| Crystal | Symmetry | Case | Functional | Remark | Result | measured |
|---|---|---|---|---|---|---|
| Nb11Ru | Immm | -1.5% uniaxial strain along [010] | PBEsol | - | density of states within about 0.4 eV of the Fermi energy 1.082 states/eV per atom; E_strain 2.896 meV/atom; uniaxial stress (tension positive) -3.147 GPa | - |
| Ti4PtNiAl6 | Imm2 | - | r2SCAN+rVV10 | - | density of states within about 0.4 eV of the Fermi energy 0.654 states/eV per atom | - |
| Rh3Ni3Ag2Al8 | P4/mmm | - | BEEF-vdW | - | density of states within about 0.4 eV of the Fermi energy 0.422 states/eV per atom | - |
| ZrAuSb | Pnma | - | PBEsol | - | density of states within about 0.4 eV of the Fermi energy 0.442 states/eV per atom | - |
| AgAu4PdSn2 | Pm | Pm order with 56% unlike pairs | r²SCAN | - | density of states within about 0.4 eV of the Fermi energy 0.320 states/eV per atom; relative energy vs. Pmm2 ordering 2.646 meV/atom | - |
| Ta2Cr2AlC3 | P63/mmc | (0001)-plane biaxial strain: +1%, cell clamped out of plane | MGGAC | - | density of states within about 0.4 eV of the Fermi energy 0.238 states/eV per atom; spin polarization near the Fermi level -14.75 %; highest spin magnetic moment among all atomic sites 1.959 μ_B | - |
| Zr3Mo13 | Amm2 | fixed V3Mo13 cell | r2SCAN+SOC | - | density of states within about 0.4 eV of the Fermi energy 0.583 states/eV per atom | - |
| Mn2PtAl3 | Pmmm | spins up-down-up-down | r²SCAN | doubtful: it relaxed to a cell whose proportions differ from the given one's by over 8% | density of states within about 0.4 eV of the Fermi energy 0.423 states/eV per atom; highest spin magnetic moment among all atomic sites 3.220 μ_B | - |
| Ti5S4Se6 | C2/m | C2/m order with 23% unlike pairs | TM | - | density of states within about 0.4 eV of the Fermi energy 0.307 states/eV per atom | - |
| HfZr2Ru4Ge4 | Immm | - | HISS | - | density of states within about 0.4 eV of the Fermi energy 0.397 states/eV per atom | - |
| WRu2Al8 | C2/m | - | PBEsol | - | density of states within about 0.4 eV of the Fermi energy 0.418 states/eV per atom | - |
| SnSi6CGe6 | R3m | - | r²SCAN | - | density of states within about 0.4 eV of the Fermi energy 0.095 states/eV per atom | - |
| ZnAl2B6 | P6/mmm | P6/mmm ordering, 42% unlike pairs | TM | - | density of states within about 0.4 eV of the Fermi energy 0.113 states/eV per atom; total energy minus that of the P6/mmm configuration in which 50% of pairs are unlike -2.480 meV/atom | - |
| Ti3CoS6 | R-3 | - | PBEsol | - | density of states within about 0.4 eV of the Fermi energy 0.466 states/eV per atom | - |
| Fe3PO7 | R3m | fixed Ni3PO7 cell | WC | - | density of states within about 0.4 eV of the Fermi energy 0.511 states/eV per atom; spin polarization near the Fermi level -5.58 %; highest spin magnetic moment among all atomic sites 3.960 μ_B | unstrained Fe3PO7 (rhombohedral, R3m): ordered moment = 4.14 μB (for Fe, neutron powder diffraction) |
| Ti7Ni6 | R-3m | +1.5% biaxial strain in the (0001) plane, other dimensions held | PBEsol | - | density of states within about 0.4 eV of the Fermi energy 1.253 states/eV per atom; E_strain 7.371 meV/atom; mean in-plane normal stress in the tension-positive convention 5.573 GPa | - |
| Ruddlesden–Popper Sr3V2O7 | I4/mmm | +1.2% [100] uniaxial strain | PBEsol | - | density of states within about 0.4 eV of the Fermi energy 0.307 states/eV per atom; spin polarization near the Fermi level 2.35 %; highest spin magnetic moment among all atomic sites 0.052 μ_B | - |
| Hf2ZrNbS8 | P3m1 | +0.8% [1-100] uniaxial strain | r2SCAN+D3(BJ) | - | density of states within about 0.4 eV of the Fermi energy 0.214 states/eV per atom; E_strain 0.572 meV/atom; uniaxial stress (tension positive) 1.149 GPa | - |
| pyrite-type LiO2 | - | under 5 GPa pressure | LDA | - | density of states within about 0.4 eV of the Fermi energy 1.097 states/eV per atom | - |
| BaV5O8 | P4/m | - | r2SCAN+D3(BJ) | - | density of states within about 0.4 eV of the Fermi energy 0.279 states/eV per atom | - |
| Sc3Ni2Cu | P-3m1 | (0001)-plane biaxial strain: -2.4%, cell clamped out of plane | PBEsol | - | density of states within about 0.4 eV of the Fermi energy 0.690 states/eV per atom; E_strain 15.40 meV/atom; mean in-plane normal stress in the tension-positive convention -7.000 GPa | - |
| GaAl5N5Sb | P3m1 | - | HSE06 | - | density of states within about 0.4 eV of the Fermi energy 0.070 states/eV per atom | - |
| Ta2WMoSe8 | P-6m2 | -0.8% [11-20] uniaxial strain | SOGGA | - | density of states within about 0.4 eV of the Fermi energy 0.366 states/eV per atom | - |
| Ti2Nb4Mo8AlAg | C2/m | -0.8% uniaxial strain along [100] | r²SCAN | - | density of states within about 0.4 eV of the Fermi energy 0.944 states/eV per atom; E_strain 0.792 meV/atom; uniaxial stress (tension positive) -1.796 GPa | - |